1. GdLuCu<sub>2</sub>Si<sub>2</sub> (space group P-3m1, trigonal), 1 + 1 superlattice: r²SCAN mean atomic volume 18.2 Å^3/atom
2. FeRuN<sub>4</sub> (space group P2<sub>1</sub>2<sub>1</sub>2, orthorhombic), 2 + 2 superlattice: PET-OMat-S (machine-learned potential) E<sub>form</sub> 0.20 eV per atom
3. TaTiNbMo<sub>3</sub> (space group P2/c, monoclinic), 2 + 2 superlattice: PBEsol E<sub>form</sub> -0.09 eV per atom
4. Pd<sub>2</sub>Pb<sub>2</sub>SeS (space group Pc, monoclinic), 2 + 2 superlattice: MACE-MPA-0 (machine-learned potential) (remark: doubtful: it relaxed to a cell whose proportions differ from the given one's by over 8%) mean atomic volume 22.3 Å^3/atom
5. MoWB (space group P4/mbm, tetragonal), 1 + 1 superlattice: PBEsol bulk elastic modulus 329 GPa
6. Sn2Ge2SeSTe2 (space group Pc), 2 + 2 superlattice: MACE-MPA-0 (machine-learned potential) bulk elastic modulus 31 GPa
7. ordered Al<sub>0.5</sub>In<sub>0.5</sub>B<sub>2</sub> (space group Pmma, orthorhombic), 2 + 2 superlattice: r²SCAN elastic Debye temperature θ<sub>D</sub> 573.0 K
8. CaCoSn (space group P4/nmm, tetragonal): LDA net magnetization 0.15 μB/atom
9. GaSe, free-standing 2D crystal, two layers, parallel, Se over Se: HSE06+D3 CBM depth below vacuum 3.59 eV
10. NaTmSe2 (space group R-3m): PBEsol E<sub>form</sub> -1.53 eV per atom
11. GaPO4 (space group I-4): HSE06+BSE median photon energy of the optical transitions 10.29 eV
12. Na<sub>2</sub>GeO<sub>3</sub> (space group Cmc2<sub>1</sub>, orthorhombic): HSE06 lattice constant a 10.87 angstrom, unit-cell parameter b 6.240 angstrom, lattice parameter c 4.929 angstrom, mass density 3.310 g/cc, mean NN distance 1.923 angstrom, mean Ge–neighbor distance (4 nearest neighbors) 1.762 angstrom [measured: a = 10.845, b = 6.224, c = 4.918 Å (diffraction, on the paper's own axes), density 3.31 g/cm³ (295 K)]
13. HfAg (space group P4/nmm): r²SCAN mass density 12.37 g/cc, mean NN distance 2.877 angstrom, lattice constant a 3.419 angstrom, lattice parameter c 6.578 angstrom, mean Hf–neighbor distance (12 nearest neighbors) 3.098 angstrom
14. GaBiS (space group C2/m): LDA (remark: doubtful: it includes the strain energy of another functional's geometry) E<sub>form</sub> -0.37 eV per atom
15. Cu<sub>3</sub>FeS<sub>4</sub> (space group P-43m, cubic): HSE06 theoretical band gap 0.00 eV
16. InSb<sub>2</sub>Te<sub>4</sub>, free-standing 2D crystal, two layers, turned 180°, Te over a deeper Te: r²SCAN+D3(BJ) adhesion energy between the two layers 0.367 J m-2
17. cubic antiperovskite Sr<sub>3</sub>SnO: LDA E<sub>form</sub> -1.87 eV per atom
18. AgCu (space group Cmmm): PBEsol lattice constant a 5.659 angstrom, unit-cell parameter b 14.21 angstrom, lattice parameter c 2.797 angstrom, mass density 10.13 g/cc, mean NN distance 2.570 angstrom, mean Cu–neighbor distance (11 nearest neighbors) 2.633 angstrom [measured: AgCu (amorphous): density 9.75 g/cm³ (metallic glass)]
19. LuOBr, free-standing 2D crystal, two layers, parallel, Br over O: r²SCAN+D4 adhesion energy between the two layers 0.173 J m-2
20. PdPtNi<sub>2</sub>Ge<sub>2</sub> (space group P2<sub>1</sub>/m, monoclinic), 2 + 2 superlattice: r²SCAN-L theoretical band gap 0.00 eV
21. TaTiW2 (space group P4/mmm), 1 + 1 superlattice: r²SCAN mean atomic volume 16.4 Å^3/atom
22. BaMgSbH (space group P4/nmm, tetragonal): PET-OMat-S (machine-learned potential) Hill shear modulus 19.98 GPa, isotropic Young's modulus in the Voigt–Reuss–Hill (VRH) scheme 48.68 GPa, c<sub>11</sub> 73.65 GPa, c<sub>12</sub> 14.70 GPa, c<sub>13</sub> 21.72 GPa, c<sub>33</sub> 26.16 GPa
23. A15 Mo<sub>3</sub>Sn (space group Pm-3n, cubic): r²SCAN E<sub>form</sub> 0.05 eV per atom
24. rock salt CdTe: optB88-vdW DOS near E<sub>F</sub> (about ±0.4 eV) 0.496 states/eV per atom
25. Ba<sub>2</sub>Sr<sub>2</sub>AgAuO<sub>4</sub>F<sub>2</sub> (space group Cm, monoclinic), 2 + 2 superlattice: PBEsol (remark: doubtful) hole effective mass m<sub>h</sub>* harmonically averaged over directions 5.590 m0
26. TiIrRh (space group P2/m, monoclinic), 1 + 1 superlattice: r²SCAN DOS near E<sub>F</sub> (about ±0.4 eV) 0.640 states/eV per atom
27. GdTi<sub>2</sub>Ir<sub>2</sub> (space group I4/mmm, tetragonal): MACE-MPA-0 (machine-learned potential) E<sub>form</sub> -0.83 eV per atom
28. TaNbCo<sub>3</sub>Ru (space group P2/c, monoclinic), 2 + 2 superlattice: PBEsol E<sub>form</sub> -0.19 eV per atom
29. HfZr<sub>3</sub>Ti<sub>3</sub>In (space group P-6m2, hexagonal), 1 + 1 superlattice: LDA+SOC DOS near E<sub>F</sub> (about ±0.4 eV) 1.246 states/eV per atom
30. Fe<sub>2</sub>CoNi<sub>2</sub>Ir<sub>7</sub> (space group Cmm2, orthorhombic), 2 + 2 superlattice: HSEsol net magnetization 0.99 μB/atom
31. SrCu3Si (space group P4/nmm): HSE06 mean atomic volume 18.2 Å^3/atom
32. LaBrClI (space group Pm, monoclinic), 3 + 3 superlattice: DSH theoretical band gap 4.81 eV